| crystal | space group | case | theory | result | experimental value |
|---|---|---|---|---|---|
| ordered In₀.₅Al₀.₅N | R3̄m | under +3.38% shear between [11̄00] and [0001] | PBEsol on HSE06 bands + SOC | electron mobility at 300 K (mean over directions) 511.3 cm²/(V s); hole mobility at 300 K (mean over directions) 83.97 cm²/(V s) | - |
| GaCaSiH | P3m1 | (0001) plane strained biaxially by +1.5% | PBEsol on HSE06 bands + SOC | electron mobility at 300 K (mean over directions) 245.3 cm²/(V s); electron mobility at 300 K (in the strained plane, on average) 309.5 cm²/(V s); electron mobility at 300 K (normal to the strained plane) 116.8 cm²/(V s); hole mobility at 300 K (mean over directions) 445.6 cm²/(V s); hole mobility at 300 K (in the strained plane, on average) 493.9 cm²/(V s); hole mobility at 300 K (normal to the strained plane) 349.1 cm²/(V s) | - |
| rutile germanium dioxide | P4₂/mnm | - | PBEsol on HSE06 bands + SOC | electron mobility at 300 K (mean over directions) 392.5 cm²/(V s); electron mobility at 300 K (in the basal plane) 344.5 cm²/(V s); electron mobility at 300 K (along c) 488.5 cm²/(V s); electron mobility at 300 K (in the strained plane, on average) 344.5 cm²/(V s); electron mobility at 300 K (normal to the strained plane) 488.5 cm²/(V s) | - |
| antifluorite lithium sulfide | - | under +4.5% shear between [110] and [001] | PBEsol on HSE06 bands + SOC | electron mobility at 300 K (mean over directions) 127.9 cm²/(V s) | - |
| rutile SnO2 | P42/mnm | -2% biaxial strain in the (001) plane | PBEsol on HSE06 bands + SOC | electron mobility at 300 K (mean over directions) 309.6 cm²/(V s); electron mobility at 300 K (in the strained plane, on average) 263.4 cm²/(V s); electron mobility at 300 K (normal to the strained plane) 401.9 cm²/(V s) | unstrained SnO2 (P42/mnm): electron mobility 250 cm²/(V s) (bulk, approximate value) |
| ordered ZnS₀.₅Te₀.₅ | P3m1 | (0001) plane strained biaxially by +3% | PBEsol on HSE06 bands + SOC | electron mobility at 300 K (mean over directions) 368.7 cm²/(V s); electron mobility at 300 K (in the strained plane, on average) 345.5 cm²/(V s); electron mobility at 300 K (normal to the strained plane) 415.0 cm²/(V s); hole mobility at 300 K (mean over directions) 119.2 cm²/(V s); hole mobility at 300 K (in the strained plane, on average) 164.1 cm²/(V s); hole mobility at 300 K (normal to the strained plane) 29.34 cm²/(V s) | - |
| ordered Mg₀.₅Zn₀.₅O | P4̄m2 | (100) plane strained biaxially by +0.8% | PBEsol on HSE06 bands + SOC | electron mobility at 300 K (mean over directions) 196.0 cm²/(V s); electron mobility at 300 K (in the strained plane, on average) 199.8 cm²/(V s); electron mobility at 300 K (normal to the strained plane) 188.5 cm²/(V s) | - |
| germanium carbide | R3̄m | - | PBEsol on HSE06 bands + SOC | electron mobility at 300 K (mean over directions) 460.6 cm²/(V s); electron mobility at 300 K (in the basal plane) 390.2 cm²/(V s); electron mobility at 300 K (in the strained plane, on average) 390.2 cm²/(V s) | - |
| AlGaInN₃ | P3m1 | (0001) plane strained biaxially by -0.8% | PBEsol on HSE06 bands + SOC | electron mobility at 300 K (mean over directions) 1105 cm²/(V s); electron mobility at 300 K (in the strained plane, on average) 1000 cm²/(V s); electron mobility at 300 K (normal to the strained plane) 1315 cm²/(V s); hole mobility at 300 K (mean over directions) 27.35 cm²/(V s); hole mobility at 300 K (in the strained plane, on average) 39.79 cm²/(V s); hole mobility at 300 K (normal to the strained plane) 2.473 cm²/(V s) | - |
| ordered Ga₀.₅Al₀.₅N | P3m1 | - | PBEsol on HSE06 bands + SOC | electron mobility at 300 K (mean over directions) 1048 cm²/(V s); electron mobility at 300 K (in the basal plane) 1127 cm²/(V s); electron mobility at 300 K (along c) 889.5 cm²/(V s); hole mobility at 300 K (mean over directions) 40.48 cm²/(V s); hole mobility at 300 K (in the basal plane) 50.39 cm²/(V s); hole mobility at 300 K (along c) 20.66 cm²/(V s) | Ga0.5Al0.5N (alloy, P63mc): electron mobility 33.6 cm²/(V s) (film, doped, 1.4e+18 carriers per cm³, 295 K, Hall mobility, van der Pauw Hall effect); Ga0.5Al0.5N (alloy, wurtzite, P63mc): hole mobility 2.7 cm²/(V s) (film, 2.2e+17 carriers per cm³, p-type, Mg-doped, on AlN/sapphire template) |
| ZnBeSeTe | R3m | - | PBEsol on HSE06 bands + SOC | electron mobility at 300 K (mean over directions) 824.9 cm²/(V s); electron mobility at 300 K (in the basal plane) 822.4 cm²/(V s); electron mobility at 300 K (along c) 829.9 cm²/(V s); electron mobility at 300 K (in the strained plane, on average) 822.4 cm²/(V s); electron mobility at 300 K (normal to the strained plane) 829.9 cm²/(V s); hole mobility at 300 K (mean over directions) 242.7 cm²/(V s) | - |
| zinc-blende gallium phosphide | F4̄3m | (001) plane strained biaxially by -0.8% | PBEsol on HSE06 bands + SOC | electron mobility at 300 K (mean over directions) 354.9 cm²/(V s); electron mobility at 300 K (in the strained plane, on average) 288.7 cm²/(V s); electron mobility at 300 K (normal to the strained plane) 487.5 cm²/(V s); hole mobility at 300 K (mean over directions) 313.3 cm²/(V s); hole mobility at 300 K (in the strained plane, on average) 327.0 cm²/(V s); hole mobility at 300 K (normal to the strained plane) 286.0 cm²/(V s) | GaP (zincblende, F-43m): electron mobility 160 cm²/(V s) (300 K, donor density about 1e17 cm-3); unstrained GaP (sphalerite, F-43m): hole mobility 150 cm²/(V s) (293 K) |
| zinc silicon nitride | R3m | (0001) plane strained biaxially by -3% | PBEsol on HSE06 bands + SOC | electron mobility at 300 K (mean over directions) 297.4 cm²/(V s); electron mobility at 300 K (in the strained plane, on average) 325.8 cm²/(V s); electron mobility at 300 K (normal to the strained plane) 240.7 cm²/(V s); hole mobility at 300 K (mean over directions) 44.84 cm²/(V s); hole mobility at 300 K (in the strained plane, on average) 62.69 cm²/(V s) | - |
| wurtzite aluminum arsenide | P6₃mc | - | PBEsol on HSE06 bands + SOC | electron mobility at 300 K (mean over directions) 211.0 cm²/(V s); electron mobility at 300 K (in the basal plane) 182.5 cm²/(V s); electron mobility at 300 K (along c) 267.9 cm²/(V s); hole mobility at 300 K (mean over directions) 237.7 cm²/(V s); hole mobility at 300 K (in the basal plane) 293.0 cm²/(V s); hole mobility at 300 K (along c) 127.1 cm²/(V s) | AlAs (F-43m): electron mobility 280 cm²/(V s) (300 K, weak doping limit), hole mobility 105 cm²/(V s) (300 K); AlAs (cubic, F-43m): electron mobility 180 cm²/(V s) (300 K); AlAs (zincblende, F-43m): hole mobility 100 cm²/(V s), hole mobility 0.02 m²/(V s) (298 K) |
| AlBNAs | R3m | under uniaxial strain of -1% in the [0001] direction | PBEsol on HSE06 bands + SOC | electron mobility at 300 K (mean over directions) 383.7 cm²/(V s); electron mobility at 300 K (along the stress) 418.4 cm²/(V s); electron mobility at 300 K (across the stress, on average) 366.4 cm²/(V s) | - |
| AlBNP | P3m1 | under uniaxial strain of -1% in the [11̄00] direction | PBEsol on HSE06 bands + SOC | electron mobility at 300 K (mean over directions) 354.3 cm²/(V s); electron mobility at 300 K (along the stress) 292.6 cm²/(V s); electron mobility at 300 K (across the stress, on average) 385.1 cm²/(V s); hole mobility at 300 K (mean over directions) 249.8 cm²/(V s); hole mobility at 300 K (along the stress) 469.0 cm²/(V s); hole mobility at 300 K (across the stress, on average) 140.2 cm²/(V s) | - |
| 2H-aluminum nitride | - | - | PBEsol on HSE06 bands + SOC | electron mobility at 300 K (mean over directions) 803.0 cm²/(V s); electron mobility at 300 K (in the basal plane) 926.2 cm²/(V s); electron mobility at 300 K (along c) 556.7 cm²/(V s); electron mobility at 300 K (in the strained plane, on average) 926.2 cm²/(V s); electron mobility at 300 K (normal to the strained plane) 556.7 cm²/(V s); hole mobility at 300 K (mean over directions) 69.15 cm²/(V s) | electron mobility 426 cm²/(V s), hole mobility 14 cm²/(V s) (wurtzite, highest value) |
| sphalerite (zinc sulfide) | - | - | PBEsol on HSE06 bands + SOC | electron mobility at 300 K (mean over directions) 459.4 cm²/(V s); electron mobility at 300 K (in the strained plane, on average) 459.4 cm²/(V s); electron mobility at 300 K (normal to the strained plane) 459.4 cm²/(V s); hole mobility at 300 K (mean over directions) 47.65 cm²/(V s); hole mobility at 300 K (in the strained plane, on average) 47.65 cm²/(V s); hole mobility at 300 K (normal to the strained plane) 47.65 cm²/(V s) | electron mobility 180 cm²/(V s) (sphalerite, 298 K), hole mobility 10 cm²/(V s) (β, zincblende) |
| zinc-blende cadmium telluride | - | - | PBEsol on HSE06 bands + SOC | electron mobility at 300 K (mean over directions) 1283 cm²/(V s); hole mobility at 300 K (mean over directions) 101.8 cm²/(V s) | electron mobility 1000 cm²/(V s) (zincblende, 300 K), hole mobility 100 cm²/(V s) (300 K, undoped) |
| AlBN₂ | Pm | under +5.4% shear between [010] and [100] | PBEsol on HSE06 bands + SOC | electron mobility at 300 K (mean over directions) 139.8 cm²/(V s) | - |
| B1 strontium telluride | - | (111) plane strained biaxially by +3.6% | PBEsol on HSE06 bands + SOC | electron mobility at 300 K (mean over directions) 60.65 cm²/(V s); electron mobility at 300 K (in the strained plane, on average) 60.52 cm²/(V s); electron mobility at 300 K (normal to the strained plane) 60.91 cm²/(V s); hole mobility at 300 K (mean over directions) 60.83 cm²/(V s); hole mobility at 300 K (in the strained plane, on average) 51.51 cm²/(V s); hole mobility at 300 K (normal to the strained plane) 79.47 cm²/(V s) | - |
| Ga2AlBN4 | P-42m | +2.25% biaxial strain in the (001) plane | PBEsol on HSE06 bands + SOC | electron mobility at 300 K (mean over directions) 986.9 cm²/(V s); electron mobility at 300 K (in the strained plane, on average) 994.4 cm²/(V s); electron mobility at 300 K (normal to the strained plane) 971.9 cm²/(V s); hole mobility at 300 K (mean over directions) 58.17 cm²/(V s); hole mobility at 300 K (in the strained plane, on average) 57.06 cm²/(V s); hole mobility at 300 K (normal to the strained plane) 60.39 cm²/(V s) | - |
| In2AlN3 | P-3m1 | -1.2% uniaxial strain along [0001] | PBEsol on HSE06 bands + SOC | electron mobility at 300 K (mean over directions) 1325 cm²/(V s); electron mobility at 300 K (along the stress) 1408 cm²/(V s); electron mobility at 300 K (across the stress, on average) 1283 cm²/(V s); hole mobility at 300 K (mean over directions) 76.92 cm²/(V s); hole mobility at 300 K (along the stress) 116.0 cm²/(V s); hole mobility at 300 K (across the stress, on average) 57.35 cm²/(V s) | - |
| 3C-silicon carbide | - | 5 GPa | PBEsol on HSE06 bands + SOC | electron mobility at 300 K (mean over directions) 2182 cm²/(V s); hole mobility at 300 K (mean over directions) 162.5 cm²/(V s) | SiC (3C, F-43m) at ambient pressure: hole mobility 40 cm²/(V s) (300 K, maximum); SiC (β, F-43m) at ambient pressure: electron mobility 0.1 m²/(V s) (300 K, intrinsic) |